DFT results

Crystal & Space group & experimental value & Method & r2SCAN high-frequency relative permittivity \\
\hline
Cd1 Ir2 Se4 & No. 12 & - & r2SCAN & 17.74 \\
Li2 Nb1 O4 Ta1 & No. 51 & - & r2SCAN & 7.62 \\
Ba1 O6 Pb1 Sn2 & No. 146 & - & r2SCAN & 4.86 \\
N4 Si1 Sr1 W1 & No. 29 & - & r2SCAN & 4.72 \\
Al1 Cs2 N1 O3 Ti1 & No. 146 & - & r2SCAN & 3.64 \\
In1 Se1 & No. 62 & In1 Se1 (layered, R3m): electronic permittivity = 7 (along c, reflectivity) & r2SCAN & 7.91 \\
F9 Ti1 Tl5 & No. 26 & - & r2SCAN & 3.39 \\
Cu1 Ga1 S4 Zn2 & No. 82 & - & r2SCAN & 6.26 \\
BeAl2Se4 & P-42m & - & r2SCAN & 5.62 \\
Ga1 O4 V1 & No. 20 & - & r2SCAN & 3.08 \\
triclinic TlSbS2 & - & electronic permittivity = 10.732 (300 K, refractive index dispersion) & r2SCAN & 8.39 \\
Al1 Sb1 & No. 223 & Al1 Sb1 (F-43m): electronic permittivity = 10.2 (optical dielectric constant) & r2SCAN & 7.96 \\
Zn(OH)2·H2O & No. 159 & - & r2SCAN & 2.18 \\
S1 Sb2 Te2 & No. 166 & - & r2SCAN & 23.48 \\
K2Mg3Te4 & C222 & - & r2SCAN & 4.60 \\
Cs4Te3SeS2 & P1 & - & r2SCAN & 5.39 \\
Al2 O3 & No. 36 & Al2 O3 (sapphire, R-3c): electronic permittivity = 3.071 (single crystal, extrapolated from visible refractive index, refractive index dispersion) & r2SCAN & 2.44 \\
AlSbSe3 & Cmc21 & - & r2SCAN & 8.75 \\
Ge1 K2 Se4 Zn1 & No. 121 & - & r2SCAN & 5.13 \\
In6Ga2SeS7 & P1 & - & r2SCAN & 8.37 \\
Al2 La8 Lu1 O24 Sc5 & No. 2 & - & r2SCAN & 4.55 \\
Ga2 Mo1 O6 & No. 136 & - & r2SCAN & 5.99 \\
K2 O5 Ti2 & No. 12 & - & r2SCAN & 3.34 \\
chalcopyrite ZnGeSb2 & I-42d & - & r2SCAN & 18.37 \\